Computed values

1. B4PAsSb2 (Amm2), under biaxial strain of +1.5% in the (010) plane: DFT-PBEsol lowest optical phonon at the zone centre (negative if imaginary) 93.61 cm⁻¹, mean lattice thermal conductivity at 300 K 141.4 W/(m K), mean lattice thermal conductivity at 300 K with a single isotope of each element 165.8 W/(m K)
2. SrPbF6 (strontium hexafluoroplumbate(IV)) (R-3), lattice parameters set to BaPbF6 values: DFT-r2SCAN mean electronic relative permittivity 2.475, long-wavelength refractive index (mean over directions) 1.573, birefringence (extraordinary less ordinary index) 0.068
3. ordered Sr0.5Ca0.5O (P4/mmm), under 2 GPa: DFT-PBEsol lowest optical phonon at the zone centre (negative if imaginary) 150.8 cm⁻¹, mean lattice thermal conductivity at 300 K 8.291 W/(m K), lattice thermal conductivity across the c axis at 300 K 8.540 W/(m K), lattice thermal conductivity along the c axis at 300 K 7.792 W/(m K), mean lattice thermal conductivity at 300 K with a single isotope of each element 8.344 W/(m K)
4. Ni6TaSi4 (P-6m2): DFT-r2SCAN phonon-limited resistivity at 300 K 41.6 μΩ cm
5. CaZnOS (calcium zinc oxysulfide) (P6_3mc): DFT-PBEsol lowest optical phonon at the zone centre (negative if imaginary) 68.62 cm⁻¹, mean electronic relative permittivity 4.939, long-wavelength refractive index (mean over directions) 2.222, birefringence (extraordinary less ordinary index) -0.171
6. Si3Ge2Sn (I-4m2), at 1 GPa: DFT-HSE06 calculated smallest direct gap 0.775 eV
7. GaAuHf (F-43m), under biaxial strain of +1% in the (001) plane: PET-OMat-S (machine-learned potential) energy relative to the unstrained cell 1.905 meV/atom, mean in-plane stress, positive in tension 1.512 GPa
8. Ga2O3 (gallium sesquioxide) (P6_3/mmc): DFT-HSE06 calculated smallest direct gap 3.936 eV; vs lab value: Ga2O3 (β, monoclinic, C2/m): smallest direct gap 4.76 eV
9. Bi2ScSbS6 (P1), uniaxially strained by -2.4% along [001]: DFT-PBEsol volume 25.2 Å³/atom
10. ordered InP0.4As0.6 (I-4m2): DFT-PBEsol bulk modulus 59 GPa
11. tetragonal lanthanum orthovanadate (I4_1/amd): DFT-PBEsol lowest optical phonon at the zone centre (negative if imaginary) 82.40 cm⁻¹, mean electronic relative permittivity 4.250, long-wavelength refractive index (mean over directions) 2.062, birefringence (extraordinary less ordinary index) 0.231
12. HfZnS2O (Cc): DFT (LDA) volume 16.5 Å³/atom
13. Zn2HgBeS4 (R3m): DFT-HSE06 calculated band gap 2.06 eV
14. Ni2Ti (Cmcm), +2% axial strain along [010] at fixed cross-section: DFT-r2SCAN (remark: without LO-TO splitting) highest zone-center phonon frequency 276 cm-1
15. Bi2In2NiAg (F222): DFT-PBEsol formation energy 0.04 eV/atom
16. Ga5N4As (R3m): DFT-PBEsol formation energy -0.32 eV/atom
17. NbLaSe4 (P2/c): DFT-PBEsol mean electron effective mass 1.06 m_e
18. Bi2SrBaNa2 (P-4m2): PBEsol+D3 (remark: without LO-TO splitting) highest zone-center phonon frequency 157 cm-1
19. PdMg2 (P-3m1): MS1 formation energy -0.53 eV/atom
20. SnSi5 (Imm2): DFT-r2SCAN volume 22.2 Å³/atom
21. Cd2Sr2SiGe (P4mm): DFT (LDA) formation energy -0.45 eV/atom
22. HfTaCN (R3m): PET-OMAD-S (machine-learned potential) formation energy -1.27 eV/atom
23. CuPtAg (P4/nmm): DFT-HSE06 volume 14.8 Å³/atom
24. L12 TaRh3 (Pm-3m): r²SCAN+rVV10 volume 14.4 Å³/atom; vs lab value: volume 14.38 Å³/atom (diffraction)